Computed values

| formula | space group | case | theory | VBM depth below vacuum [eV] | experiment |
|---|---|---|---|---|---|
| Mg6NiO8 | Fm-3m | (100)-oriented surface, Mg2NiO4 termination above O, from the bulk band edges | r2SCAN+U | 6.32 | - |
| GeS2 | I-42d | (110)-oriented surface, half a layer of Ge termination above S, from the bulk band edges | r2SCAN | 6.68 | - |
| Ba3SrNb2O9 | P-3m1 | (01-11)-oriented surface, BaO termination above Ba, from the bulk band edges | HSE06 | 4.48 | - |
| Mg2PdO4 | Cmmm | (201)-oriented surface, O termination above Mg2PdO2, from the bulk band edges | r2SCAN | 6.04 | - |
| filled skutterudite UFe4P12 | - | (310)-oriented surface, 2 P termination above U (out of UFe2), P, 2 P and 2 Fe, from the bulk band edges | r2SCAN | 4.64 | - |
| CaGa2O4 | P21/c | (100) surface, ending in half a plane of Ca over O, from the bulk band edges | r2SCAN | 6.25 | - |
| half-Heusler YPtSb | - | (311)-oriented surface, half a layer of Y termination above Sb, from the bulk band edges | HSE06 | 3.11 | - |
| Bi3NbO7 | P-1 | (001)-oriented surface, half a layer of Bi termination above O, Bi and O, from the bulk band edges | HSE06 | 5.69 | - |
| ordered Ca3Sb1.5P0.5 | P21/c | (10-1)-oriented surface, Ca termination above Ca and Ca, from the bulk band edges | r2SCAN+rVV10 | 3.66 | - |
| Tl2Cu2Hf3Se8 | C2/m | (100)-oriented surface, Se termination above Tl, from the bulk band edges | r2SCAN+rVV10 | 5.42 | - |
| Ba2Ru7O18 | P-1 | (001) surface, ending in O over Ru, from the bulk band edges | HSE06 | 6.18 | - |
| SrTiO3 | P4mm | (100)-oriented surface, half a layer of TiO2 termination above SrO, from the bulk band edges | HSE06 | 6.42 | SrTiO3 (cubic perovskite, Pm-3m): ionisation energy = 7.5 eV ((001) face, photoelectron spectroscopy) |